Calculated properties

## trigonal ordered Zr0.75Ti0.25Re2 [P3m1, no. 156]
DFT-r2SCAN results
formation energy: -0.37 eV per atom

## monoclinic ordered In0.5Ga0.5AlO3 [Cm, no. 8]
MACE-MPA-0 (machine-learned potential) results
remark: doubtful: the cell and its end members may not have kept one structure
energy of mixing from GaAlO3 and InAlO3 in the Cm structure: -27.03 meV/atom

## niobium diselenide, As_{Se} in a sheet, 4.17% As-doped, at an in-plane biaxial strain of -0.75%
DFT (LDA) results
density of states within about 0.4 eV of the Fermi level: 0.704 states/eV per atom

## BiSbSeTe2 [R3m], sheet, 2 layers
PBE+D3(BJ) results
calculated band gap: 0.42 eV

## InSbTe3, neutral Sb vacancy in a sheet, 20-atom cell
DFT-PBEsol results
height between the outermost atoms: 7.612 Å
mean outward shift of the defect site's first shell of neighbours: -0.302 Å
largest shift of a host atom: 1.136 Å

## Ga3Al3AsP5 [Cm]
revPBE+D3(BJ) results
remark: doubtful: it includes the strain energy of another functional's geometry
energy of mixing from GaAlAs2 and GaAlP2 in the Cm structure: 0.101 meV/atom

## orthorhombic gallium aluminum antimonide (Ga2AlSb3) [C2221, no. 20], (110) facet, 11.6 Å slab
HSE06@PBE results
calculated band gap: 0.86 eV

## cubic selenium [Pm-3m, no. 221], S_{Se}, substitution level 1/64
SCAN results
density of states within about 0.4 eV of the Fermi level: 0.495 states/eV per atom

## chalcopyrite copper aluminum ditelluride
DFT-HSE06 results
calculated band gap: 2.13 eV
observed: band gap = 2.06 eV

## Rh2O3(II)-type aluminum oxide, (100) facet, 7.1 Å slab
DFT-r2SCAN results
ionization energy: 6.39 eV

## rhombohedral titanium aluminum oxide (TiAlO3) [R3c, no. 161], neutral V_{Ti}, calculated in a cell of 40 atoms
DFT-r2SCAN results
density of states within about 0.4 eV of the Fermi level: 0.240 states/eV per atom
spin polarisation near the Fermi level: 98.83 %
net spin moment of the cell: 4 μB
largest spin moment on one atom: 0.493 μB

## L10 titanium aluminide
DFT-r2SCAN results
density of states within about 0.4 eV of the Fermi level: 0.791 states/eV per atom

## trigonal ZrSeTe [P3m1, no. 156], nanosheet, thickness of 3 layers
DFT (LDA) results
density of states within about 0.2 eV of the Fermi level: 0.245 states/eV per atom

## GeSeS [I212121]
DFT-PBEsol results
mean distance from S to its 2 nearest neighbours: 2.239 Å

## cobalt disilicide, (111)-oriented slab, thickness ≈ 12 Å, Cu substituted for the outermost Si
revPBE results
work function: 4.24 eV

## monoclinic PtTiSe2Te2 [Pm, no. 6]
r2SCAN+rVV10 results
density of states within about 0.4 eV of the Fermi level: 0.259 states/eV per atom